First-principles data

S₄SnZr (#12) by r²SCAN+D3(BJ) -> V/N 23.0 Å³/atom
ordered Sn₀.₅Ge₀.₅ (#8) by GFN1-xTB (tight binding) -> V/N 28.2 Å³/atom
Ge₆ScSi₆Y₃ (#8) by PBEsol -> V/N 18.7 Å³/atom
MnPt₂Zn₈ (#71) by SevenNet-l3i5 (machine-learned potential) (remark: not the ground state) -> V/N 15.0 Å³/atom
trilithium phosphate (#121) by r2SCAN -> V/N 9.5 Å³/atom; vs experiment: Li3PO4 (Pnma): volume = 9.83 Å³/atom (diffraction)
InO₁₄Sc₃Si₄ (#166) by SevenNet-0 (machine-learned potential) -> V/N 9.5 Å³/atom
CrFe₆Mn₃Mo₂ (#71) by PET-OMat-S (machine-learned potential) -> V/N 12.0 Å³/atom
Au5Zn2Al2 (C2/m) by PBEsol -> V/N 16.4 Å³/atom